Crystal	Symmetry	Case	Functional	Remark	Result	lab value
Pb₂Se₃	R3̄c	biaxial ε∥ = +1%, (0001) plane	vdW-DF	-	DOS within ~0.2 eV of EF 0.886 states/eV per atom	-
HfVS₃Te	P3m1	biaxial ε∥ = -3%, (0001) plane	GGA-PBEsol	-	DOS within ~0.2 eV of EF 0.519 states/eV per atom; spin polarization near EF 43.14 %; largest on-site spin moment 1.024 μ_B	-
Mn₃Ga	Fm3̄m	-	LAK	not the ground state	DOS within ~0.2 eV of EF 0.865 states/eV per atom; mean magnitude of the group velocity on the Fermi surface 3.754 10⁵ m/s; spin polarization near EF -60.23 %; largest on-site spin moment 3.880 μ_B	Mn3Ga (I4/mmm): ordered moment 2 μB (powder, for Mn, neutron diffraction)
Ta₃SnC₄	Pm	-	LAK	-	DOS within ~0.2 eV of EF 0.397 states/eV per atom	-
La2PdZnSb2O2	P-4m2	-	r²SCAN	-	DOS within ~0.2 eV of EF 0.258 states/eV per atom	-
Zr4Te5S	C2/m	+3% biaxial strain in the (010) plane	r²SCAN	-	DOS within ~0.2 eV of EF 0.335 states/eV per atom; strain energy per atom 15.11 meV atom⁻¹; ⟨σ∥⟩ (tension positive) 2.784 GPa	-
ZrNb₂Mn	P4/mmm	uniaxial strain ∥ [110]: +3%	AM05	-	DOS within ~0.2 eV of EF 0.973 states/eV per atom; mean magnitude of the group velocity on the Fermi surface 3.452 10⁵ m/s	-
TaRe₂Ga	P4/mmm	-	r²SCAN	-	DOS within ~0.2 eV of EF 0.735 states/eV per atom; mean magnitude of the group velocity on the Fermi surface 4.644 10⁵ m/s	-
YAu₄In	Cmmm	-	r²SCAN	-	DOS within ~0.2 eV of EF 0.440 states/eV per atom	-
MoNi₇	P6̄m2	biaxial ε∥ = -1%, (0001) plane	r²SCAN	-	DOS within ~0.2 eV of EF 1.086 states/eV per atom; strain energy per atom 3.281 meV atom⁻¹; ⟨σ∥⟩ (tension positive) -4.833 GPa	-
LaAgIn5	P4/mmm	-2.25% biaxial strain in the (001) plane	MS-B86bl	doubtful	DOS within ~0.2 eV of EF 0.419 states/eV per atom	-
sudovikovite (PtSe₂)	-	-	OFR2	-	DOS within ~0.2 eV of EF 0.182 states/eV per atom; mean magnitude of the group velocity on the Fermi surface 3.437 10⁵ m/s	-
Pt5InGe	P4/mmm	-0.75% biaxial strain in the (001) plane	GGA-PBEsol	-	DOS within ~0.2 eV of EF 0.451 states/eV per atom; strain energy per atom 1.627 meV atom⁻¹; ⟨σ∥⟩ (tension positive) -2.201 GPa	-
MnCoAl₂	P4/mmm	-	GGA-PBEsol	-	DOS within ~0.2 eV of EF 0.693 states/eV per atom; mean magnitude of the group velocity on the Fermi surface 2.875 10⁵ m/s; spin polarization near EF -66.23 %; largest on-site spin moment 1.620 μ_B; magneto-crystalline anisotropy energy per atom (positive values indicate an easy axis) -0.059 meV atom⁻¹; magnetocrystalline anisotropy energy density (positive for an easy axis) -0.806 MJ/m³	-
Co₂B₃	P6₃/mmc	-	TPSS	-	DOS within ~0.2 eV of EF 0.469 states/eV per atom	-
full-Heusler MnCo₂Si	-	biaxial ε∥ = -1.6%, (001) plane	WC	-	DOS within ~0.2 eV of EF 0.311 states/eV per atom; mean magnitude of the group velocity on the Fermi surface 4.999 10⁵ m/s; spin polarization near EF 92.79 %; largest on-site spin moment 2.848 μ_B	unstrained MnCo2Si (L21, Fm-3m): ordered moment 3.6 μB (for Mn)
CsZnH₃	Pm3̄m	-	GGA-PBEsol	-	DOS within ~0.2 eV of EF 0.086 states/eV per atom	-
HfZrPt₂Pd₄	P4/mmm	biaxial ε∥ = -1.6%, (110) plane	GGA-PBEsol	doubtful: the average over energy may be far from the value at the Fermi level itself, and can even change the other way	DOS within ~0.2 eV of EF 0.227 states/eV per atom	-
Ru₇Pt	P4/mmm	-	LDA	-	DOS within ~0.2 eV of EF 0.997 states/eV per atom	-
InGaAsSb	P4/mmm	-	SCAN	-	DOS within ~0.2 eV of EF 0.527 states/eV per atom; mean magnitude of the group velocity on the Fermi surface 8.642 10⁵ m/s	-
Sr₂IrPtGa₄	Amm2	biaxial ε∥ = +1.5%, (001) plane	revTPSS	-	DOS within ~0.2 eV of EF 0.429 states/eV per atom	-
Mg₃Dy	Fm3̄m	-	GGA-PBEsol	not the ground state; doubtful: the run may have ended in a false, metastable or unconverged electronic or spin state	DOS within ~0.2 eV of EF 4.670 states/eV per atom; mean magnitude of the group velocity on the Fermi surface 0.608 10⁵ m/s; spin polarization near EF -92.21 %	-
Zr₂AgAuHg₄	Amm2	-	HSE	-	DOS within ~0.2 eV of EF 0.444 states/eV per atom	-
ZrPd2PtSi4	Pm	on the lattice of ZrPd2NiSi4	OFR2	-	DOS within ~0.2 eV of EF 0.372 states/eV per atom	-